Task: estimate the HISS result for ZrVGe (I4/mmm).
Answer: V/N 16.6 Å3/atom

Task: estimate the PET-OMat-S (machine-learned potential) result for Na3AgLi2Sb2 (P3m1).
Answer: formation energy -0.42 eV atom⁻¹

Q: What does MS1 give for TiNbAu (P4/nmm) (uniaxial [100] strain of +2.4%)?
A: The D(E) averaged from about 0.2 eV below to about 0.2 eV above EF is 0.853 states/eV per atom, the energy difference ΔE with respect to the unstrained lattice is 3.579 meV/atom and the uniaxial tensile stress (negative in compression) is 3.085 GPa.

Q: What does GGA-PBEsol give for K2HSeI (P21/m) (remark: without LO-TO splitting)?
A: The highest Γ-point phonon frequency is 2270 cm⁻¹.

Q: What does r²SCAN+rVV10 give for Tl2CuAgS2 (P-4m2)?
A: The density is 8.150 g/cm3, the average distance from each atom to its closest neighbor is 2.731 Å, the average nearest-neighbor distance around Cu (CN = 4) is 2.547 Å and the average nearest-neighbor distance around Ag (CN = 4) is 2.547 Å.

Q: What does HSE give for CoNiGe2Si2 (R-3m) (remark: without LO-TO splitting)?
A: The highest Γ-point phonon frequency is 336 cm⁻¹.

Task: estimate the GGA-PBEsol result for Ga4AlP2Bi3 (R3m).
Answer: formation energy -0.04 eV atom⁻¹

Task: estimate the GGA-PBEsol result for ordered Ba0.5Sr0.5Te (R-3m) (uniaxial [11-20] strain of +1.5%).
Answer: minimum optical phonon frequency ω_min at the Γ point (imaginary modes negative) 79.04 cm⁻¹, average high-frequency dielectric constant 6.250 and long-wavelength index of refraction (isotropic average) 2.500

Measurements on unstrained VO2 (Pnma) find a volume of 11.21 Å³/atom (diffraction).
Task: estimate the r²SCAN+rVV10 result for paramontroseite vanadium(IV) oxide (Pnma) (under biaxial strain of +1.2% in the (010) plane).
Answer: V/N 10.5 Å3/atom

Task: estimate the HSE result for LiAlSiSe4 (I-4).
Answer: density 3.691 g/cm3, average distance from each atom to its closest neighbor 2.345 Å, unit-cell edge length a 5.798 Å, cell length c 10.12 Å and average nearest-neighbor distance at the 4-coordinate Li site 2.598 Å

Q: What does r²SCAN give for ordered AlP0.8As0.2 (I-4m2) (at 2 GPa)?
A: The relative change in volume ΔV/V0 is -2.148 %.

Task: estimate the BEEF-vdW result for ScNb2Si (P4/mmm).
Answer: V/N 17.5 Å3/atom